First-principles data

ordered Ge0.5Si0.5F4 (No. 215) was studied in r2SCAN+D4, where its energy above competing phases equals 7 meV/atom.
Within diffusion Monte Carlo on cohesion (with LDA's fixed nodes, against r2SCAN+rVV10), cubic antiperovskite AsMg3N is found to have a correction by diffusion Monte Carlo to the cohesive energy of -0.28 eV per atom.
Li6Mn2O5 (No. 2) was studied in r²SCAN, where its volume equals 9.9 Å³/atom.
Within HSE, lithium aluminum nitride (Li3AlN2) (No. 72) is found to have a computed least direct gap of 4.74 eV. Measurements on Li3AlN2 (cubic, Ia-3) find a band gap of 4.4 eV.
Within r²SCAN, SrNi (Cmcm) is found to have an energy of formation of 0.04 eV/atom.
The (110) surface of ZrPd (Cmcm) was studied in r²SCAN, where its work function equals 4.24 eV.
Within HSEsol, GaTaO4 (Pc) is found to have a net moment of 0.00 μB/atom.
Within r2SCAN+U, KMnO4Rb2 (No. 44) is found to have a density of 3.38 g/cm³.
epsilon-tetramanganese nitride was studied in r²SCAN, where its volume equals 12.5 Å³/atom. In the lab, Mn4N (Pm-3m) shows a volume of 11.57 Å³/atom (diffraction).
NaO5V4 (No. 8) was studied in r2SCAN+U, where its density equals 4.93 g/cm³, its energy above competing phases equals 42 meV/atom and its states at Fermi level equals 0.14 per eV per atom.
Within HSEsol, Be3KNa2Sb3 (No. 189) is found to have a computed least direct gap of 1.12 eV, a density of 3.58 g/cm³ and an energy above competing phases of 33 meV/atom.
Within HSE, RbGdO2 (R-3m) is found to have a net moment of 0.00 μB/atom.
AgScSe2 (No. 56) was studied in r2SCAN+rVV10, where its density equals 5.79 g/cm³, its energy above competing phases equals 29 meV/atom and its cohesive energy equals 4.45 eV/atom. Measurements on AgScSe2 (orthorhombic, AgErSe2 type, P212121) find a density of 5.33 g/cm³ (X-ray density).
Within HSE, sodium ozonide (NaO3) (No. 44) is found to have a computed band gap of 3.31 eV.
Within r²SCAN, BMnO4Pb (No. 62) is found to have a computed least direct gap of 0.84 eV.
NaSbSe2 (R-3m) was studied in r2SCAN+rVV10, where its energy of formation equals -0.73 eV/atom.
HT-GePtTi was studied in r²SCAN, where its shear modulus equals 80.4 GPa and its Young's modulus equals 211 GPa.
BiLuO6Ra2 (No. 225) was studied in r2SCAN+rVV10, where its energy to give off O2 equals 4.64 eV per molecule and its mass that the first step gives off as O2 equals 1.7 %.
Within HSE, F3GaRb (No. 225) is found to have a computed band gap of 5.00 eV.
K2Te7 (No. 148) was studied in r2SCAN+rVV10, where its bulk modulus equals 22 GPa.
Ca2BeP2 (Pbcm) was studied in r2SCAN+rVV10, where its density equals 2.44 g/cm³, its energy above competing phases equals 8 meV/atom and its cohesive energy equals 4.23 eV/atom.
CoCs2O3 (No. 63) was studied in r2SCAN+U, where its largest atomic moment equals 2.15 μB, its magnetisation equals 0.00 T and its lead of parallel spins over the best other order equals -28.9 meV per magnetic atom.
Within r²SCAN, NbNiV (No. 166) (remark: the magnetic order is undecided) is found to have a largest atomic moment of 0.42 μB, a magnetisation of 0.15 T, a size of the spin polarisation at Fermi level of 4 % and a lead of parallel spins over the best other order of 1 meV per magnetic atom.
Cr2Fe2KSe5 (No. 160) was studied in r²SCAN, where its density equals 5.35 g/cm³, its energy above competing phases equals 134 meV/atom, its cohesive energy equals 3.66 eV/atom and its states at Fermi level equals 0.34 per eV per atom.